formula & symmetry & system & theory & remark & result & experiment \\
\hline
hexagonal Nb$_{4}$SiGeC$_{2}$ & #187 & - & PET-OMat-S (machine-learned potential) & - & softest optical mode frequency at q = 0 (negative if unstable) 94.64 cm-1 & - \\
rhombohedral Pb$_{2}$SeTe & #166 & +3% biaxial strain in the (0001) plane & CHGNet 0.3.0 (machine-learned potential) & - & softest optical mode frequency at q = 0 (negative if unstable) 13.98 cm-1 & - \\
hexagonal intermetallic NbRuZn & #194 & - & MACE-MPA-0 (machine-learned potential) & - & softest optical mode frequency at q = 0 (negative if unstable) -79.09 cm-1 & - \\
rhombohedral InGa$_{3}$P$_{2}$Sb$_{2}$ & #160 & on the lattice of InGa3As2Sb2 & PET-OMat-S (machine-learned potential) & - & softest optical mode frequency at q = 0 (negative if unstable) 34.91 cm-1 & - \\
monoclinic germanium(IV) sulfide (GeS$_{2}$) & #14 & - & LDA & - & softest optical mode frequency at q = 0 (negative if unstable) 66.56 cm-1 & - \\
rhombohedral CsClI$_{6}$ & #166 & - & LDA & - & softest optical mode frequency at q = 0 (negative if unstable) -54.60 cm-1 & - \\
infinite-layer CaCuO$_{2}$ & - & +2% uniaxial strain along [100] & SevenNet-0 (machine-learned potential) & - & softest optical mode frequency at q = 0 (negative if unstable) 107.6 cm-1 & - \\
ε-Ag$_{3}$Sn & #59 & +1.5% uniaxial strain along [010] & PBEsol & - & softest optical mode frequency at q = 0 (negative if unstable) 67.16 cm-1 & - \\
tetragonal BaGa$_{2}$Te$_{4}$ (barium gallium telluride) & #125 & - & PBEsol & - & softest optical mode frequency at q = 0 (negative if unstable) 27.61 cm-1; orientation-averaged phonon thermal conductivity at 300 K 1.415 W/m-K; phonon thermal conductivity κ$_{ph}$ in the plane normal to c at 300 K 1.079 W/m-K; lattice contribution to the c-axis thermal conductivity at 300 K 2.087 W/m-K; mean κ$_{lat}$ of the monoisotopic crystal at T = 300 K 1.431 W/m-K & - \\
PdNiTe4 & P2/m & +2.25% shear strain between [001] and [010] & rVV10 & - & softest optical mode frequency at q = 0 (negative if unstable) 64.23 cm-1 & - \\
rhombohedral Hg$_{2}$Cu$_{3}$S$_{3}$Te$_{2}$ & #160 & - & MACE-MPA-0 (machine-learned potential) & - & softest optical mode frequency at q = 0 (negative if unstable) 18.88 cm-1 & - \\
cubic intermetallic Ca$_{4}$Fe & #221 & - & PET-OMat-S (machine-learned potential) & - & softest optical mode frequency at q = 0 (negative if unstable) 58.57 cm-1 & - \\
rhombohedral In$_{3}$GaSe$_{4}$ (indium gallium selenide) & #160 & +0.8% uniaxial strain along [11-20] & MACE-MPA-0+D3(BJ) (machine-learned potential) & - & softest optical mode frequency at q = 0 (negative if unstable) 17.59 cm-1 & - \\
tetragonal intermetallic TiPd$_{3}$Zn$_{2}$ & #123 & - & PBEsol & - & softest optical mode frequency at q = 0 (negative if unstable) 85.10 cm-1 & - \\
monoclinic AlBr$_{2}$ (aluminum bromide) & #12 & - & r2SCAN+D3(BJ) & doubtful: it relaxed to a cell whose proportions differ from the given one's by over 8% & softest optical mode frequency at q = 0 (negative if unstable) 34.08 cm-1 & - \\
cubic intermetallic Mn$_{2}$FeIn & #216 & - & PBEsol & not the ground state & softest optical mode frequency at q = 0 (negative if unstable) 169.7 cm-1 & - \\
AlZrTa & Cmme & - & PET-OMAD-S (machine-learned potential) & - & softest optical mode frequency at q = 0 (negative if unstable) 38.26 cm-1 & - \\
orthorhombic intermetallic Ta$_{3}$Al$_{5}$ & #42 & - & MACE-MPA-0 (machine-learned potential) & - & softest optical mode frequency at q = 0 (negative if unstable) 88.57 cm-1 & - \\
NiPtAs2 & P-3m1 & - & HSEsol & - & softest optical mode frequency at q = 0 (negative if unstable) 85.42 cm-1 & - \\
W3MoS3Se5 & P3m1 & at 1.5 GPa & r2SCAN+D3(BJ) & - & softest optical mode frequency at q = 0 (negative if unstable) 19.81 cm-1 & - \\
rhombohedral Cd$_{3}$HgTe$_{4}$ (cadmium mercury telluride) & #160 & at 2 GPa & PET-MAD-S 1.6 (machine-learned potential) & - & softest optical mode frequency at q = 0 (negative if unstable) 17.25 cm-1 & - \\
Zr2Nb2CN & P3m1 & on the lattice of Ta2Nb2CN & PET-MAD-S 1.6 (machine-learned potential) & - & softest optical mode frequency at q = 0 (negative if unstable) 45.24 cm-1 & - \\
tetragonal intermetallic NbNi$_{2}$Al & #123 & - & PBEsol & - & softest optical mode frequency at q = 0 (negative if unstable) 163.6 cm-1; ρ$_{ph}$(300 K) in the ab plane 9.952 μΩ·cm; c-axis electron-phonon resistivity at 300 K 15.27 μΩ·cm; electron-phonon coupling constant λ 0.346; electron mean free path at 300 K 8.076 nm & NbNi2Al (Fm-3m): electron–phonon coupling constant = 0.52 (by McMillan's formula, McMillan formula) \\
B4PAsSb2 & Pmm2 & - & r2SCAN & - & softest optical mode frequency at q = 0 (negative if unstable) 114.1 cm-1; orientation-averaged phonon thermal conductivity at 300 K 149.3 W/m-K; mean κ$_{lat}$ of the monoisotopic crystal at T = 300 K 185.9 W/m-K & - \\